Computed values

## La3MoSi6O18 (space group P3, no. 143)
DFT-r2SCAN results
volume: 14 Å³ per atom

## MgCoAs2O7 (space group P21/c, no. 14)
r²SCAN+U results
volume: 12 Å³ per atom

## Ba3Rh(CN)3 (space group P63/m, no. 176)
DFT-r2SCAN results
volume: 22 Å³ per atom

## LaAl (space group Cmcm, no. 63)
DFT-r2SCAN results
volume: 27 Å³ per atom

## Na4TeO5 (space group P-1, no. 2)
DFT-r2SCAN results
volume: 12 Å³ per atom
expt.: volume 11.88 Å³/atom (diffraction)

## barium zinc niobium oxide (space group P-3m1, no. 164)
DFT-r2SCAN results
volume: 14 Å³ per atom

## FeNiSi (space group Pnma, no. 62), without spin polarization
DFT-r2SCAN results
volume: 11 Å³ per atom

## stannite CuZn2GaS4
DFT-r2SCAN results
volume: 19 Å³ per atom
expt.: volume 19.03 Å³/atom (299 K, diffraction)